Simulation summary

crystal, symmetry, system, method, remark, computed min. direct gap [eV], experimental value
orthorhombic Cd2SnO4, -, on the r2SCAN structure, DD-r2SCANH with spin-orbit coupling, -, 2.85, -
Mg2Pb, Fm-3m, on the r2SCAN structure, G₀W₀@r2SCAN, -, 0.77, -
Na2ZnGe2Se6, I4/mcm, on the r2SCAN+rVV10 structure, DD-RSH-CAM with spin-orbit coupling, -, 2.96, -
cubic perovskite BaSnO3, -, -, revPBE+D3, -, 1.22, "smallest direct gap 3.57 eV (cubic perovskite, single crystal, 300 K, STEM-EELS)"
TbN, Fm-3m, -, HSE, 4f levels left out, 1.15, -
corundum-type Rh2O3, -, on the r2SCAN structure, QSGW, -, 2.60, "Rh2O3 (III, Pbca): band gap 1.2 eV"
CsCl-type TlBr, Pm-3m, -, GGA-PBEsol, -, 1.58, smallest direct gap 3.02 eV
SbSeI, Pnma, on the r2SCAN+rVV10 structure, DD-RSH-CAM with spin-orbit coupling, -, 1.96, -
iseite (Mn2Mo3O8), -, on the r2SCAN+U structure, B3LYP, -, 2.90, -
crocoite (PbCrO4), -, on the r2SCAN structure, HSE06 with spin-orbit coupling, -, 2.85, "band gap 2.3 eV (monazite, monoclinic P21/n, optical absorption)"
γ-Ge3N4, -, -, PBE+D3, -, 2.14, -
phenakite-type Li2MoO4, -, -, r2SCAN0, -, 7.27, -
zinc blende CdTe, F-43m, -, r2SCANh, -, 1.65, band gap 1.5 eV (bulk)
orthorhombic CaZrO3, -, -, LAK, -, 4.65, -
Hg3Se2Br2, C2/m, on the r2SCAN+rVV10 structure, B3LYP, it relaxed far from the starting structure, 2.71, band gap 2.22 eV (direct)
Li2MoO3(TeO3), P21/c, on the r2SCAN structure, G₀W₀@PBE, -, 5.19, -
calcite CaCO3, R-3c, -, r2SCANh, -, 7.01, -
wurtzite InN, -, -, r2SCANh, -, 0.62, "band gap 0.69 eV (wurtzite, 0 K)"
ZrI3, Pmmn, -, r²SCAN, -, 0.52, -
CeWO4Cl, Pc, on the r2SCAN+U structure, B3LYP, -, 3.02, -
thio-LISICON Li4GeS4, -, on the r2SCAN structure, HLE17, -, 3.23, band gap 4.13 eV (orthorhombic)
marcasite-type RuSb2, Pnnm, -, B3LYP, -, 1.30, "smallest direct gap 0.79 eV (orthorhombic marcasite-type, single crystal, along c, infrared reflectivity)"
Sr4V2O4(Se2O5)(SeO3)4, Fdd2, -, B3LYP, -, 4.46, "band gap 2.66 eV (powder, UV-vis diffuse reflectance)"
BiSeI, Pnma, -, vdW-DF3-opt2, -, 1.40, "BiSeI (Pnma): smallest direct gap 1.39 eV (film, room-temperature photoluminescence peak)"